First-principles data

crystal, symmetry, system, method, remark, result, observed
HfNbCGe, P-3m1, +1.2% biaxial strain in the (11-20) plane, r²SCAN, -, volume 15 A^3/atom, -
RhMo, "P4/mmm, #123", "(001)-plane biaxial strain: -2.4%, cell clamped out of plane", MN12-SX, -, calculated bandgap energy 0.0 eV, "unstrained RhMo (phase not stated): band gap 0 eV (a metal, no gap)"
Cu₉Ni, "Cm, #8", -, r²SCAN, -, volume 11 A^3/atom, -
CoV₃, "Pm3̄n, #223", uniaxially strained by +1% along [110], GGA-PBEsol, -, volume 12 A^3/atom, -
Ga₂MnPb₂O₆, "R3̄m, #166", at 5 GPa, r²SCAN, -, electronic density of states near the Fermi level (within about 0.4 eV) 0.254 states/eV per atom; electron spin polarization in an energy window around EF 62.58 %; maximum atom-resolved spin moment 4.169 μB, -
Zn₄Ca₂S₅Te, "P3, #143", -, evGW0@r2SCAN, -, calculated bandgap energy 3.6 eV, -
AlRhPtRu, "F4̄3m, #216", lattice fixed to that of RuPtNiAl, HSE, -, calculated bandgap energy 0.0 eV, -
Ni₂Pd₂CoMn, "P2/m, #10", uniaxially strained by +1.5% along [010], GGA-PBEsol, -, electronic density of states near the Fermi level (within about 0.2 eV) 1.131 states/eV per atom; electron spin polarization in an energy window around EF -24.54 %; maximum atom-resolved spin moment 3.245 μB; elastic strain energy 1.539 meV atom⁻¹; uniaxial stress (tension positive) 2.471 GPa, -
Mg2PtAl, P63/mmc, -, HSE, -, formation energy from the elements -0.8 eV/atom, -
CrCo4Ga3, P4/mmm, at 8 GPa, HISS, -, calculated bandgap energy 0.0 eV, -
PtCaP₆, "C2/m, #12", -, r²SCAN, doubtful, electron band mass 0.44 m0, -
Cd₄Pb₂Se₃Te₃, "Cm, #8", at 4.5 GPa, GGA-PBEsol, -, mh* (harmonic average over directions) 0.592 m0, -
Ti₃Rh₂Ni, "P3̄m1, #164", lattice fixed to that of NiRh₂Al₃, optB88-vdW, -, electronic density of states near the Fermi level (within about 0.2 eV) 1.106 states/eV per atom, -
AlInNb₄C₂, "P6̄m2, #187", -, r²SCAN, -, electronic density of states near the Fermi level (within about 0.2 eV) 0.420 states/eV per atom, -
Gd3SbO3, C2/m, -, SevenNet-l3i5 (machine-learned potential), not the ground state, volume 20 A^3/atom, "volume 19.30 Å³/atom (293 K, diffraction)"
RuTa₅, "Cmmm, #65", -, MACE-MPA-0 (machine-learned potential), without LO-TO splitting, maximum zone-center phonon frequency (no LO-TO splitting) 170 cm⁻¹, -